First-principles data

Calculations on cubic In2Mg6N (Fm-3m) with DFT-LDA yield an average volume per atom of 18.6 Å^3/atom.
Calculations on orthorhombic CoMo4Ru3W2 (Amm2) with r2SCAN+rVV10 yield an average volume per atom of 14.8 Å^3/atom.
Calculations on tetragonal Ge2HgNiY (I-4m2) with DFT (PBEsol) yield an average volume per atom of 18.2 Å^3/atom.
With DFT-LDA, we obtain for monoclinic gallium germanium telluride (C2/m) an average volume per atom of 26.6 Å^3/atom.
Calculations on monoclinic Al2In2N3Sb (Pm) with r2SCAN meta-GGA yield an average volume per atom of 16.6 Å^3/atom.
With optB88-vdW, we obtain for BaInAl (I4/mmm) an average volume per atom of 31.6 Å^3/atom.
With rMS-RPBEl, we obtain for tetragonal AgCsHgSe2 (I-4m2) an average volume per atom of 31.1 Å^3/atom.
Calculations on rhombohedral ordered Mg0.75Zn0.25O (R-3m) ([0001] axis strained uniaxially by -1%) with rigid-ion Morse (force field) yield an average volume per atom of 9.4 Å^3/atom.
Calculations on ZrV2C2 (R-3m) with optB88-vdW yield an average volume per atom of 11.9 Å^3/atom.
Calculations on orthorhombic N3VZr2 (Amm2) with DFT (PBEsol) yield an average volume per atom of 10.9 Å^3/atom.
Calculations on rhombohedral As2Ga2In5P5 (R3m) (at 1 GPa) with HSE06 hybrid DFT yield an average volume per atom of 24.6 Å^3/atom.
With r2SCAN meta-GGA, we obtain for MgZnIn4O8 (F-43m) an average volume per atom of 12.7 Å^3/atom.
Calculations on zincblende cadmium(II) telluride with r2SCAN meta-GGA yield an average volume per atom of 35.3 Å^3/atom. When it is measured, the volume is 34.01 Å³/atom (diffraction).
Calculations on pyrite-type platinum diantimonide (Pa-3) with rev-vdW-DF2 yield an average volume per atom of 23.1 Å^3/atom. As measured, PtSb2 (Pa-3) has a volume of 22.28 Å³/atom (diffraction).
Calculations on trigonal C2HfSi (P3m1) ([0001] axis strained uniaxially by +1%) with DFT (PBEsol) yield an average volume per atom of 13.1 Å^3/atom.
Calculations on tetragonal Co2GeRuSi2 (P4mm) with MS-PBEl yield an average volume per atom of 11.7 Å^3/atom.
Calculations on hexagonal PtRu7 (P-6m2) with r2SCAN+SOC yield an average volume per atom of 13.7 Å^3/atom.
Calculations on orthorhombic Cu3Ru3W2 (Amm2) with PET-OMAD-S (machine-learned potential) yield an average volume per atom of 13.2 Å^3/atom.
With r2SCAN meta-GGA, we obtain for trigonal Cu2Pt3 (P-3m1) an average volume per atom of 14.9 Å^3/atom.
Calculations on tetragonal hafnium orthosilicate (I41md) with PET-OMAD-S (machine-learned potential) yield an average volume per atom of 10.1 Å^3/atom. In experiments on HfSiO4 (I41/amd), the volume is 10.73 Å³/atom (diffraction).
With r2SCAN meta-GGA, we obtain for triclinic BrI5InNa2Sb (P1) an average volume per atom of 39.9 Å^3/atom.
With HISS, we obtain for Ba2OsBiO6 (R-3) (at 3 GPa) (remark: not the ground state) an average volume per atom of 14.8 Å^3/atom.
Calculations on Ag2ZnGa2 (P-3m1) with MACE-MPA-0 (machine-learned potential) yield an average volume per atom of 18.8 Å^3/atom.
With MACE-MPA-0+D3(BJ) (machine-learned potential), we obtain for Ba3Sn2O7 (Cmmm) (-1% biaxial strain in the (001) plane) an average volume per atom of 15.5 Å^3/atom.